Calculated properties

compound  symmetry  case  theory  result  measured
KP3I4  P2_1/c  -  hybrid DFT (HSE06)  calculated smallest direct gap 2.52 eV; calculated band gap with SOC 2.41 eV  -
Mg2WSe5  P1  -  r²SCAN+rVV10  calculated smallest direct gap 1.05 eV  -
Ni2NbO5  P2/c  -  r²SCAN+U  calculated smallest direct gap 1.00 eV  -
PtSnS2  Pc  -  r²SCAN+rVV10  calculated smallest direct gap 0.96 eV  -
LiAsF6  R-3  -  hybrid DFT (HSE06)  calculated smallest direct gap 8.46 eV  -
LiCl  I-43d  -  hybrid DFT (HSE06)  calculated smallest direct gap 7.21 eV  LiCl (Fm-3m): band gap 9.4 eV
ZnCo2HfO6  Pna21  no spin  r²SCAN+U  calculated smallest direct gap 2.23 eV  -
BaMgMoO5  C2/m  -  DFT (r2SCAN)  calculated smallest direct gap 2.31 eV  -
Te2Se2O3  C2  -  r²SCAN+rVV10  calculated smallest direct gap 1.70 eV  -
CuTaF6  I4/m  -  hybrid DFT (HSE06)  calculated smallest direct gap 2.87 eV  -
Ba3Si2B6O16  P-1  -  hybrid DFT (HSE06)  calculated smallest direct gap 7.47 eV  -
Cm2Zr2O7  Fd-3m  -  hybrid DFT (HSE06)  calculated smallest direct gap 4.23 eV; calculated band gap with SOC 3.67 eV  -
Sc2WO5  C2/m  -  DFT (r2SCAN)  calculated smallest direct gap 0.71 eV  -
CaTiSe2  R-3m  -  DFT (r2SCAN)  calculated smallest direct gap 0.59 eV  -
CsClO4  P4/n  -  hybrid DFT (HSE06)  calculated smallest direct gap 7.91 eV  -
Fe2TiSi  Cmcm  -  hybrid DFT (HSE06)  calculated smallest direct gap 1.52 eV  Fe2TiSi (full Heusler L2_1, Fm-3m): band gap 0.4 eV (film, 300 K, optical absorption)
CrPoI  C2/m  -  hybrid DFT (HSE06)  calculated smallest direct gap 1.30 eV  -
HgMn3Te4  P-4m2  -  hybrid DFT (HSE06)  calculated smallest direct gap 2.18 eV; calculated band gap with SOC 2.01 eV  -
Ca4Mg3H14  P-62m  -  hybrid DFT (HSE06)  calculated smallest direct gap 4.28 eV  -
K2TiO2S  Cmcm  -  hybrid DFT (HSE06)  calculated smallest direct gap 3.74 eV  -
LiCuMn3Se4  P-43m  -  hybrid DFT (HSE06)  calculated smallest direct gap 2.79 eV  -
Fe2GeO5  P-1  -  hybrid DFT (HSE06)  calculated smallest direct gap 3.25 eV; mass per unit volume 4.97 g/cm³; E_compound − E_competing phases 25 meV atom⁻¹  -
MgV2Se3  P6_3/mcm  -  hybrid DFT (HSE06)  calculated smallest direct gap 3.06 eV  -
Bi2SbSe5  C2/m  -  r²SCAN+rVV10  calculated smallest direct gap 0.19 eV  -